Ge$_2$As$_2$Te$_5$ (#164) (+1% axial strain in the [11$\bar{2}$0] direction) was studied in GLLB-SC, where its calculated minimum direct band gap equals 0.595 eV.
GeSn$_2$N$_4$ (#11) was studied in r2SCAN, where its calculated energy band gap equals 0.76 eV.
Within PBE, a freestanding sheet of molybdenum(IV) oxide (MoO$_2$) (biaxial in-plane strain ε = +2%) is found to have an energy relative to the unstrained structure of 17.65 meV per atom and an avg. in-plane σ$_{2D}$ (tension > 0) of 5.839 N/m.
Within LDA, Ga$_3$As$_2$Sb (#119) is found to have an elastic stiffness constant C$_{44}$ of 50.30 GPa, a ν$_H$ of 0.246, an empirically estimated Vickers hardness of 6.074 GPa, a polycrystalline longitudinal sound velocity of 4.641 km s⁻¹, a polycrystalline shear wave velocity of 2.694 km s⁻¹ and a Debye temperature (elastic) of 308.5 K.
Sr$_2$PdO$_3$ (strontium palladium oxide) (#71) was studied in PET-OMat-S (machine-learned potential), where its frequency of the lowest Γ-point optical mode (negative values denote imaginary frequencies) equals -125.3 cm-1.
CsCl-type caesium fluoride was studied in r2SCAN, where its mean atomic volume equals 24.0 A^3/atom. Measurements on CsF (Fm-3m) find a volume of 27.11 Å³/atom (diffraction).
Sc$_2$GeSiO$_7$ (#8) was studied in PBEsol (remark: doubtful), where its hole effective mass (harmonic mean over directions) equals 3.098 mₑ.
the Pt-Ni-Al compound PtNi$_2$Al$_3$ (#42) was studied in optB88-vdW, where its mean density of states in a window of roughly ±0.2 eV centred on E$_F$ equals 0.395 states/eV per atom.
Within PBEsol, B2 AlSc (#221) is found to have an elastic stiffness constant C$_{44}$ of 95.29 GPa and a ν$_H$ of 0.270.
ScGa$_3$O$_6$ (scandium gallium oxide) (#148) (keeping the ScIn$_3$O$_6$ lattice) was studied in PBE, where its hole effective mass (harmonic mean over directions) equals 1.058 mₑ.
Within PET-OMat-S+D3(BJ) (machine-learned potential), bismuth oxyselenide (Bi$_2$O$_2$Se) (#139) ([001] axis strained by -2.4%, remaining dimensions unchanged) is found to have a frequency of the lowest Γ-point optical mode (negative values denote imaginary frequencies) of 71.37 cm-1.
Within SCAN, rutile hafnium dioxide (remark: doubtful: it includes the strain energy of another functional's geometry) is found to have an energy difference ΔE with respect to the fluorite structure of -48.65 meV per atom.
Within r2SCAN+rVV10, HfSr$_2$GeO$_6$ (#225) is found to have an average electron effective mass of 0.87 mₑ.
Within PBE0@PBE, LiZnF$_3$ (lithium zinc fluoride) (#63) is found to have a calculated minimum direct band gap of 7.782 eV.
SnSSe (#156) (P3m1 ordered phase, 10% dissimilar pairs) was studied in rev-vdW-DF2, where its mean atomic volume equals 24.6 A^3/atom.
trigonal titanium molybdenum rhenium sulfide TiMo2ReS8 (P3m1, #156) was studied in PBE+D3(BJ), where its ΔH$_f$ equals -0.93 eV atom⁻¹.